Computed values

Experimentally, unstrained AuTa3 (Pm-3n) has a volume of 17.78 Å³/atom (diffraction). Calculations on A15 AuTa3 (under biaxial strain of +3% in the (110) plane) with PBEsol yield a volume of 17.9 Å³ per atom. Calculations on In7Cu2Ag2Au (No. 3) (under biaxial strain of -3% in the (001) plane) with MACE-MPA-0 (machine-learned potential) yield a volume of 20.7 Å³ per atom. With PBE, we obtain for Sr2TiSnO6 (I4/m) a volume of 13.0 Å³ per atom. In experiments on NbBi2O6 (Pbca) at ambient pressure, the volume is 13.63 Å³/atom (295 K, diffraction). With r2SCAN, we obtain for NbBi2O6 (Pbca) (at 20 GPa) a volume of 11.5 Å³ per atom. With MACE-MPA-0 (machine-learned potential), we obtain for ZrMoN2 (P-3m1) (-1% uniaxial strain along [1-100]) a volume of 11.4 Å³ per atom. Calculations on AgMg4As3 (P-6m2) with revPBE yield a volume of 23.7 Å³ per atom. With PBE, we obtain for In6PAs4Sb (No. 156) (-1.2% strain applied along the [0001] axis) a volume of 29.9 Å³ per atom. Calculations on NbZrN2 (No. 123) (-0.75% strain applied along the [100] axis) with PBE yield a volume of 11.4 Å³ per atom. When SnO2 (P42/mnm) is measured, the volume is 11.92 Å³/atom (diffraction). Calculations on cassiterite (SnO2) with LDA yield a volume of 11.9 Å³ per atom. Calculations on Ti4CoNi3Si4 (Pm) with PBE yield a volume of 13.2 Å³ per atom. Measurements on SeO2 (P42/mbc) find a volume of 14.65 Å³/atom (173 K, diffraction). Calculations on SeO2 (No. 92) with SevenNet-0 (machine-learned potential) yield a volume of 16.3 Å³ per atom. Calculations on Al2InSb3 (No. 156) (+1.5% strain applied along the [1-100] axis) with PBE yield a volume of 32.4 Å³ per atom. Calculations on ZrHf4N5 (No. 71) (under biaxial strain of +0.5% in the (001) plane) with r2SCAN yield a volume of 11.7 Å³ per atom. In experiments on SiC (24-layer polytype, R3m), the volume is 10.37 Å³/atom (diffraction). Calculations on SiC (No. 6) with PBE yield a volume of 10.6 Å³ per atom. In experiments on unstrained WSi2 (I4/mmm), the volume is 13.48 Å³/atom (diffraction). Calculations on tetragonal WSi2 (under biaxial strain of +1% in the (001) plane) with PBEsol yield a volume of 13.6 Å³ per atom. Calculations on SnLi2Mg (No. 225) with LDA yield a volume of 17.5 Å³ per atom. With PET-OMAD-S (machine-learned potential), we obtain for Sc2ZrAs2Se2 (Pmmm) (+1% biaxial strain in the (001) plane) a volume of 22.2 Å³ per atom. Calculations on PtSTe (No. 186) with PBE+D3(BJ) yield a volume of 20.5 Å³ per atom. As measured, In (I4/mmm) has a volume of 25.49 Å³/atom (diffraction). With PBEsol, we obtain for fcc In a volume of 25.5 Å³ per atom. In the lab, unstrained SiO2 (P41212) shows a volume of 14.35 Å³/atom (diffraction). With rigid-ion Morse (force field), we obtain for α-cristobalite SiO2 (P41212) (+1.5% biaxial strain in the (001) plane) a volume of 13.8 Å³ per atom. Calculations on CdPbS2 (No. 160) (P = 4 GPa) with PBE yield a volume of 28.0 Å³ per atom. Calculations on ZnCdO2 (P4/mmm) (+1.2% biaxial strain in the (100) plane) with MACE-MPA-0 (machine-learned potential) yield a volume of 12.2 Å³ per atom. In experiments on Bi (R-3m) at ambient pressure, the volume is 35.07 Å³/atom (78 K, diffraction). With LAK, we obtain for Bi (Pm-3m) (at 10 GPa) a volume of 32.0 Å³ per atom. Experimentally, GaInO3 (P63/mmc) has a volume of 11.42 Å³/atom (diffraction). Calculations on GaInO3 (No. 161) with MS2 yield a volume of 11.0 Å³ per atom. Calculations on RhSr4SbO8 (No. 12) with PBE yield a volume of 15.2 Å³ per atom. Calculations on Ti5C2N3 (C2/m) with PET-OMat-S (machine-learned potential) yield a volume of 9.8 Å³ per atom. When ZrBaO3 (Pm-3m) is measured, the volume is 14.73 Å³/atom (diffraction). With rigid-ion Morse (force field), we obtain for ZrBaO3 (No. 194) a volume of 15.6 Å³ per atom. With PBEsol, we obtain for TlBPAs (R3m) (-2% biaxial strain in the (11-20) plane) a volume of 19.3 Å³ per atom. In the lab, unstrained PdSi (Pnma) shows a volume of 14.65 Å³/atom (diffraction). With PBE, we obtain for MnP-type PdSi (under biaxial strain of +0.75% in the (001) plane) a volume of 15.2 Å³ per atom. Calculations on TiSnBa2O6 (No. 38) (under biaxial strain of -0.5% in the (001) plane) with rigid-ion Morse (force field) (remark: doubtful) yield a volume of 13.3 Å³ per atom. With PET-MAD-S 1.6 (machine-learned potential), we obtain for Sc2Cu2S3Se (No. 5) (P = 0.5 GPa) a volume of 21.4 Å³ per atom. With GFN1-xTB (tight binding), we obtain for NiCo2RuSi8 (No. 10) (under biaxial strain of -1% in the (001) plane) a volume of 14.5 Å³ per atom.